formula  theory  result  experimental value
AlB2-type HfB2  r2SCAN meta-GGA  elastic constant C33 468 GPa; elastic constant C44 271 GPa  -
bismuthinite (Bi2S3)  r²SCAN+D4  cell volume per atom 25.3 Å³/atom  volume 25.36 Å³/atom (diffraction)